First-principles data

At the PET-OMat-S (machine-learned potential) level, Zn₂SnGeP₄ (space group I4̄) shows a highest zone-centre vibration of the computed cell of 359.9 cm⁻¹.
According to PBEsol, Ca₂ScAuO₆ (space group Fm3̄m) (remark: without LO-TO splitting) has a highest zone-center phonon frequency of 834 cm⁻¹.
According to PET-OMat-S (machine-learned potential), Fe2Sn3Si (space group I4mm) has a bulk modulus of 77 GPa.
As measured, NiGe (Pnma) has a volume of 13.40 Å³/atom (diffraction). At the PBEsol level, orthorhombic NiGe (space group Pnma) shows a volume of 13.1 Å³ per atom.
At the AM05 level, Ba₄Hf₃O₁₀ (space group I4/mmm) shows a computed band gap of 3.62 eV.
According to r2SCAN+D3(BJ)-ATM, tetragonal SrCuO₂ (remark: doubtful) has a Drude plasma energy (along c) of 0.402 eV.
When CdIn2Te4 (I-4) is measured, the thermal conductivity is 1.2 W/(m K) (300 K). According to PBEsol, defect chalcopyrite CdIn₂Te₄ has a lowest optical phonon at the zone centre (negative if imaginary) of 45.20 cm⁻¹, a mean lattice thermal conductivity at 300 K of 1.975 W/(m K), a lattice thermal conductivity across the c axis at 300 K of 1.868 W/(m K), a lattice thermal conductivity along the c axis at 300 K of 2.187 W/(m K) and a mean lattice thermal conductivity at 300 K with a single isotope of each element of 1.995 W/(m K).
At the LDA level, MoGe (space group Pm3̄m) (remark: doubtful) shows a mean Fermi velocity of 4.099 10⁵ m/s.
According to r2SCAN, MgZn2O3 (space group Immm) has a formation energy of -2.05 eV per atom.
According to HSE06+D3, KH2I (space group Pmmn) has a computed band gap of 5.34 eV.
According to PBEsol, TiN (space group P-62m) has a density of states within about 0.2 eV of the Fermi level of 0.859 states/eV per atom.
According to PBEsol, CaRh2GeP (space group I4mm) has a resistivity times mean free path, ρλ (in the basal plane) of 16.48 10⁻¹⁶ Ω m², a resistivity times mean free path, ρλ (along c) of 14.49 10⁻¹⁶ Ω m², a Poisson's ratio (Hill average) of 0.276, a longitudinal speed of sound in a polycrystal of 5.580 km/s, a transverse speed of sound in a polycrystal of 3.106 km/s and an elastic Debye temperature of 405.0 K.
At the HSEsol level, MgPd₂Zn₃ (space group P6/mmm) shows a volume of 15.8 Å³ per atom.
At the HSE06 level, PbCdSTe (space group R3m) shows a mean electron effective mass of 0.18 electron masses.
At the GFN1-xTB (tight binding) level, 1T-NbSe2 (space group P-3m1) (+3.6% shear strain between [11-20] and [0001]) (remark: without LO-TO splitting) shows a highest zone-center phonon frequency of 273 cm⁻¹.
At the PBEsol+U level, SrScIr₄ (space group F4̄3m) (on the lattice of SrYIr4) shows a density of states within about 0.2 eV of the Fermi level of 0.934 states/eV per atom.